Calculated properties

Q: What does PBE give for CoPd$_{2}$Ni (Pmm2)?
A: The volume is 13.3 Å³ per atom.

Task: estimate the PBE+D3(BJ) result for ordered TiS$_{1.5}$Se$_{0.5}$ (P3m1).
Answer: volume 18.6 Å³ per atom

Q: What does r²SCAN give for RuPdGe$_{2}$ (Pmn2$_{1}$) (-0.75% equibiaxial strain in (100))?
A: The volume is 15.2 Å³ per atom.

Task: estimate the PET-OMat-S+D3(BJ) (machine-learned potential) result for WMoS2Se2 (P3m1) (+2% biaxial strain in the (0001) plane).
Answer: volume 19.2 Å³ per atom

Task: estimate the r²SCAN+rVV10 result for InAl4Sb5 (R3m).
Answer: volume 30.3 Å³ per atom

Task: estimate the EAM (force field) result for Zr$_{4}$CoAu (I422).
Answer: volume 20.5 Å³ per atom

Task: estimate the SevenNet-l3i5 (machine-learned potential) result for ZrLiSiAs (P4/nmm).
Answer: volume 17.1 Å³ per atom

Q: What does PBE give for CdZn4Te5 (I-4m2) (+0.5% biaxial strain in the (001) plane)?
A: The volume is 30.9 Å³ per atom.

Task: estimate the PBEsol result for BaSrNiAsO$_{6}$ (F-43m) (uniaxial strain ε = +2% along [001]).
Answer: volume 11.7 Å³ per atom

Q: What does PET-OMat-S (machine-learned potential) give for Sr$_{2}$ZrVO$_{6}$ (P4/mmm)?
A: The volume is 13.2 Å³ per atom.

Q: What does PBE+D3(BJ) give for SbVSe$_{4}$ (P-6m2) (-2% equibiaxial strain in (0001))?
A: The volume is 21.6 Å³ per atom.

Task: estimate the r²SCAN+D3(BJ) result for tetragonal BiOI (P4/nmm) (-0.8% equibiaxial strain in (001)).
Answer: volume 24.3 Å³ per atom
Experimentally, unstrained BiOI (P4/nmm) has a volume of 24.16 Å³/atom (diffraction).

Q: What does PBEsol give for InGaO3 (I4/mcm) (at 2.5 GPa)?
A: The volume is 10.7 Å³ per atom.
In experiments on InGaO3 (P63/mmc) at ambient pressure, the volume is 11.42 Å³/atom (diffraction).

Task: estimate the PBEsol result for Na (Im-3m).
Answer: volume 35.8 Å³ per atom
As measured, Na (Im-3m) has a volume of 37.98 Å³/atom (78 K, diffraction).

Q: What does PBEsol give for Cd$_{7}$SSe$_{3}$Te$_{3}$ (Cm)?
A: The volume is 24.2 Å³ per atom.

Q: What does LDA give for K (Im-3m)?
A: The volume is 67.1 Å³ per atom.
Experiment gives K (Im-3m) a volume of 71.77 Å³/atom (66 K, diffraction).

Q: What does LDA give for tetragonal CsO2 (I4/mmm) (-1% biaxial strain in the (001) plane)?
A: The volume is 20.5 Å³ per atom.
Experiment gives unstrained CsO2 (I4/mmm) a volume of 24.55 Å³/atom (diffraction).

Q: What does r²SCAN give for wurtzite MgO?
A: The volume is 11.8 Å³ per atom.
When MgO (Fm-3m) is measured, the volume is 9.35 Å³/atom (300 K, diffraction).

Q: What does PBE give for La$_{2}$IrSn$_{4}$ (Amm2)?
A: The volume is 27.3 Å³ per atom.

Q: What does LDA give for Al2NP (R3m)?
A: The volume is 14.6 Å³ per atom.

Task: estimate the LDA result for L21 Ni$_{2}$ZnGe.
Answer: volume 11.4 Å³ per atom

Task: estimate the PET-OMat-S (machine-learned potential) result for ordered Sn$_{0.375}$Si$_{0.625}$ (P-43m).
Answer: volume 25.8 Å³ per atom

Q: What does PBEsol give for AuTlMn$_{3}$O$_{8}$ (Cm)?
A: The volume is 11.4 Å³ per atom.

Task: estimate the PET-OMat-S (machine-learned potential) result for W2Al (P42/mnm) (-0.5% biaxial strain in the (110) plane).
Answer: volume 15.3 Å³ per atom

Task: estimate the PET-OMAD-S (machine-learned potential) result for CsCl-type PdLi (Pm-3m) (+2% biaxial strain in the (001) plane).
Answer: volume 12.9 Å³ per atom
In experiments on unstrained PdLi (Pm-3m), the volume is 13.31 Å³/atom (diffraction).

Task: estimate the PET-OMat-S (machine-learned potential) result for VNiCu (Imm2) (uniaxial strain ε = +3% along [001]).
Answer: volume 11.9 Å³ per atom

Q: What does PW91 give for Pd (Fm-3m)?
A: The volume is 15.3 Å³ per atom.
As measured, Pd (Fm-3m) has a volume of 14.75 Å³/atom (diffraction).

Task: estimate the RPBE result for Li$_{3}$LaBi$_{2}$ (P-3m1) (-1% equibiaxial strain in (0001)).
Answer: volume 25.1 Å³ per atom
When unstrained Li3LaBi2 (P-3m1) is measured, the volume is 24.06 Å³/atom (200 K, diffraction).

Q: What does PET-OMAD-S (machine-learned potential) give for Ta$_{3}$V (P2/m) (+0.8% equibiaxial strain in (001))?
A: The volume is 16.7 Å³ per atom.

Q: What does optB88-vdW give for BiCoO$_{2}$S (Pmm2) (1.5 GPa)?
A: The volume is 14.8 Å³ per atom.

Q: What does PBEsol give for perovskite SrVO$_{3}$?
A: The volume is 11.1 Å³ per atom.
In the lab, it shows a volume of 11.32 Å³/atom (diffraction).

Q: What does PBEsol give for Al$_{3}$P$_{2}$As (Imm2)?
A: The volume is 21.2 Å³ per atom.